Simulation summary

ordered AlAs0.8Sb0.2 (#82), +0.75% [001] uniaxial strain by GFN1-xTB (tight binding) -> mean atomic volume 22.4 Å³/atom
ordered TaSi0.5Ge1.5 (#5) by PET-OMAD-S (machine-learned potential) -> mean atomic volume 15.4 Å³/atom
Au4InSn2Sb (I4/mmm) by PBEsol (remark: without LO-TO splitting) -> highest Γ-point phonon frequency 144 cm-1
NbGe2O6 (#162) by r2SCAN -> mean atomic volume 10.2 Å³/atom
SnSe, two-dimensional crystal, +6% in-plane biaxial strain by r2SCAN (remark: doubtful: it relaxed to a cell whose proportions differ from the given one's by over 8%) -> average in-plane stress (tensile positive) 1.779 N/m
In2Ga4AlP7 (R3m), at 3 GPa by PBEsol -> mean atomic volume 20.8 Å³/atom
YNi4B (#191), pressurized to 7.5 GPa by r2SCAN -> mean atomic volume 11.7 Å³/atom
AuS2Br (#20) by LDA (remark: doubtful: it relaxed to a cell whose proportions differ from the given one's by over 8%; without LO-TO splitting) -> highest Γ-point phonon frequency 622 cm-1
MoSi2 (Cmcm) by r2SCAN -> E_f -0.18 eV per atom; vs lab value: MoSi2 (I4/mmm): formation enthalpy = -132 kJ/mol (298 K, Knudsen effusion)
CdAuP (P63/mmc) by r2SCAN -> mean atomic volume 19.9 Å³/atom
ordered CuGa0.5Al0.5Se2 (#39) by PET-OMAD-S (machine-learned potential) -> incompressibility 66 GPa
Pb2SnSSe2 (#44) by PET-OMat-S (machine-learned potential) -> mean atomic volume 28.4 Å³/atom